First-principles data

1. cubic aluminum bismuth arsenide Al<sub>8</sub>BiAs<sub>7</sub> (F-43m, cubic): HSE06 computed band gap 1.32 eV
2. Nb4CrSi3 (I4/mcm): r2SCAN computed band gap 0.00 eV
3. orthorhombic Ga<sub>8</sub>SiO<sub>14</sub> (Pmc2<sub>1</sub>, orthorhombic): HSE06 computed band gap 4.06 eV
4. monoclinic Ba<sub>4</sub>SiBr<sub>4</sub> (C2/m, monoclinic): G0W0 with spin-orbit coupling computed band gap 1.44 eV
5. thallium chloroplatinate (Fm-3m): HSE06 computed band gap 2.58 eV
6. Y2ScN3 (P-3m1): DD-r2SCANH with spin-orbit coupling computed band gap 1.01 eV
7. cubic calcium scandium selenide CaSc<sub>2</sub>Se<sub>4</sub> (Fd-3m, cubic): DD-r2SCANH with spin-orbit coupling computed band gap 2.88 eV
8. ZnTe (F-43m): r2SCANh computed band gap 2.34 eV; vs measured: band gap 2.26 eV